DFT results

Compound; Space group; Case; Method; Remark; Result; experiment
gamma-triphosphorus pentanitride; -; ε_biax = +1.2% in the (001) plane; PBEsol+D3(BJ); -; calculated smallest direct gap 2.936 eV; -
wurtzite lithium chloride; -; -; PBE; without LO-TO splitting; highest optical phonon frequency at Γ 357 cm⁻¹; LiCl (Fm-3m): highest zone-centre phonon = 201 cm⁻¹ (film, far-infrared transmission)
cadmium zinc sulfide CdZn2S3; P3m1, No. 156; ε_biax = +2.4% in the (0001) plane; Stillinger-Weber (force field); -; mean atomic volume 22 Å³/atom; -
Ca2Zn2S3Se; P3m1; -; SCAN; -; mean atomic volume 26 Å³/atom; -
WSiC2; P63mc, No. 186; -; MACE-MPA-0 (machine-learned potential); -; mean atomic volume 11 Å³/atom; -
sodium lithium vanadium oxide NaLiV2O4; P-3m1, No. 164; -; PBE; -; E_f -2.3 eV per atom; -
Ti2TaNbN4; P2/m; at 4 GPa; vdW-DF-cx; -; mean atomic volume 10 Å³/atom; -
ordered HgTe0.25Se0.75; P-43m, No. 215; ε_biax = +2% in the (001) plane; PET-OMat-S (machine-learned potential); -; mean atomic volume 33 Å³/atom; -